Compound; Symmetry; System; Theory; Remark; Volume per atom [Å3/atom]; observed
ordered Si0.5Sn0.5; R-3m; ε_biax = +2% in the (11-20) plane; TPSS; -; 28; -
T′-phase lanthanum cuprate; -; -; GGA-PBEsol; -; 14; La2CuO4 (Cmce): volume = 13.63 Å³/atom (diffraction)
wurtzite indium antimonide; P6_3mc; ε_biax = -0.5% in the (11-20) plane; MACE-MPA-0 (machine-learned potential); -; 36; unstrained InSb (F-43m): volume = 33.85 Å³/atom (diffraction)
MoWGe2Si2; P4mm; +1% [110] uniaxial strain; PET-OMat-S (machine-learned potential); -; 15; -
titanium molybdenum tantalum selenide TiMo2TaSe8; Pmm2; -; rVV10; -; 22; -
NbSSe; P6_3mc; at a pressure of 1 GPa; rev-vdW-DF2; -; 20; -
Fe-Au compound FeAu7; Im-3m; -; revPBE; -; 18; -
potassium thallium chloride KTlCl2; P-3m1; -; SevenNet-l3i5 (machine-learned potential); -; 34; -
thortveitite-type scandium disilicate; -; -; rigid-ion Morse (force field); -; 12; volume = 11.47 Å³/atom (diffraction)
Nb2Ru4CuAl3; Amm2; -0.8% biaxial strain in the (010) plane; LDA; -; 14; -
cubic ScPb2TaO6; Fm-3m; -; MACE-MPA-0 (machine-learned potential); -; 14; -
magnesium mercury telluride Mg5HgTe6; P3m1; -; GGA-PBE; -; 35; -
manganese nickel oxide Mn11NiO16; P2; -; PBE+U; -; 12; -
TaWMo2; P2/m; +2% biaxial strain in the (001) plane; r²SCAN; -; 17; -
MgCdTe2; P3m1; -; GGA-PBE; -; 35; -
tin magnesium telluride SnMgTe2; P-6m2; at a pressure of 4 GPa; rev-vdW-DF2; -; 34; -
cubic Laves phase Al2Sc; -; at a pressure of 9 GPa; r²SCAN; -; 17; -
lanthanum dititanate (La2Ti2O7); Cmc2_1; -; GGA-PBEsol; -; 12; La2Ti2O7 (P21): volume = 12.65 Å³/atom (diffraction)
potassium nickel chloride K2NiCl4; P4/mmm; -; r2SCAN+rVV10; -; 27; -
TaV2NbSi4; Pmmm; at 4 GPa; PET-OMat-S (machine-learned potential); -; 14; -
CdSiO3; C2/m; at 6 GPa; GGA-PBE; -; 11; CdSiO3 (P21/c) at ambient pressure: volume = 12.62 Å³/atom (293 K, diffraction)
zinc chloride (ZnCl2); Pnnm; -; LAK; -; 21; ZnCl2 (P21/c): volume = 25.33 Å³/atom (diffraction)
Zn-Al compound ZnAl; R-3m; ε_biax = +2% in the (0001) plane; LDA; -; 15; -
SnTiSrBaO6; F-43m; ε_biax = -4.5% in the (001) plane; rigid-ion Morse (force field); -; 13; -
vanadium molybdenum nitride VMoN2; P-6m2; +1.5% [11-20] uniaxial strain; GGA-PBE; -; 10; -
Ru-Ag compound RuAg4; P-1; -; GGA-PBEsol; not the ground state; 16; -
ScSbSe3; R3m; -; PET-OMAD-S (machine-learned potential); -; 25; -
ZrPCl; P-4m2; at a pressure of 2 GPa; MACE-MPA-0 (machine-learned potential); -; 22; -
sphalerite zinc telluride; -; at a pressure of 1 GPa; RPBE; -; 30; ZnTe (F-43m) at ambient pressure: volume = 28.22 Å³/atom (diffraction)
SnSeS; P3m1; -; MACE-MPA-0+D3(BJ) (machine-learned potential); -; 24; -
Li-In compound LiIn3; Pm-3m; -; PET-OMat-S (machine-learned potential); -; 24; -
MgZnBi4O12; Pm; -0.8% biaxial strain in the (001) plane; PET-OMat-S+D3(BJ) (machine-learned potential); -; 14; -